{"formula": "monoclinic MnLi2O3", "case": "+0.8% [010] uniaxial strain", "xc": "DFT-LDA", "distance from oxygen to the furthest atom in its first coordination sphere [Å]": 2.102, "avg. transverse strain εT [%]": -0.159}
{"formula": "orthorhombic ZnCd3Te2Se2", "sg": "Cmm2, #35", "case": "-0.75% [010] uniaxial strain", "xc": "DFT-LDA", "directional harmonic mean hole mass ⟨1/mh*⟩⁻¹ [m₀]": 0.133, "E_strain [meV atom⁻¹]": 0.300, "σ (uniaxial, tension positive) [GPa]": -0.394}
{"formula": "tetragonal SnHfPb2O6", "sg": "P4/mmm, #123", "case": "at a pressure of 10 GPa", "xc": "revTPSS", "directional harmonic mean hole mass ⟨1/mh*⟩⁻¹ [m₀]": 0.459}
{"formula": "In5Al3P8", "sg": "R3m", "case": "R3m order with 38% unlike pairs", "xc": "DFT (PBEsol)", "E_f [eV/atom]": -0.32}
{"formula": "orthorhombic MoW2Ta", "sg": "Pmmm, #47", "xc": "DFT-LDA", "density of states within about 0.2 eV of the Fermi energy [states/eV per atom]": 0.408, "average Fermi velocity [10⁵ m/s]": 7.849}
{"formula": "rock-salt TiN", "sg": "Fm-3m", "case": "-0.8% uniaxial strain along [001]", "xc": "MEAM (force field)", "E_strain [meV atom⁻¹]": 1.182, "σ (uniaxial, tension positive) [GPa]": -5.015}
{"formula": "hexagonal carborundum", "sg": "P-6m2, #187", "xc": "DFT (PBEsol)", "volume per atom [A^3/atom]": 8.9, "observed": "SiC (R3m): volume 10.33 Å³/atom (diffraction)"}
{"formula": "orthorhombic AlInAsSb", "sg": "Pmm2, #25", "xc": "SCAN", "remark": "doubtful: it includes the strain energy of another functional's geometry", "E_f [eV/atom]": -0.28}
{"formula": "tetragonal Pt6FeMn", "sg": "P4/mmm, #123", "case": "biaxially strained by +0.5% in the (100) plane", "xc": "DFT (PBEsol)", "maximum spin magnetic moment on a single atom [μB]": 3.735}
{"formula": "wurtzite CdSe", "sg": "P63mc", "xc": "PW91", "volume per atom [A^3/atom]": 29.3, "observed": "volume 28.05 Å³/atom (diffraction)"}
{"formula": "PbSi7C8", "sg": "R3m", "case": "+1% biaxial strain in the (0001) plane", "xc": "DFT (PBEsol)", "length of lattice vector a [Å]": 3.182, "unit-cell parameter c [Å]": 62.22, "volumetric mass density [g cm⁻³]": 4.564, "mean NN distance [Å]": 1.898, "minimum first-shell distance around Pb [Å]": 2.118, "distance from lead to the furthest atom in its first coordination sphere [Å]": 2.286}
{"formula": "InGaN2", "sg": "P3m1", "xc": "DFT (PBE)", "volume per atom [A^3/atom]": 13.9}
{"formula": "orthorhombic VTiO4", "sg": "Cmmm, #65", "case": "in the TiNbO4 lattice", "xc": "DFT (PBEsol)", "mean NN distance [Å]": 1.952, "mean distance d_avg of the 6 nearest atoms from the V site [Å]": 1.971}
{"formula": "monoclinic Al3YB2N6", "sg": "Cm, #8", "xc": "DFT-LDA", "remark": "doubtful: it includes the strain energy of another functional's geometry", "E_f [eV/atom]": -1.17}
{"formula": "SnSiS2Se2", "case": "two-dimensional structure, +1.5% equibiaxial in-plane strain", "xc": "DFT-LDA", "remark": "doubtful", "EA [eV]": 6.10}
{"formula": "orthorhombic Bi2LaBa3", "sg": "Immm, #71", "xc": "DFT (PBEsol)", "E_f [eV/atom]": -0.77}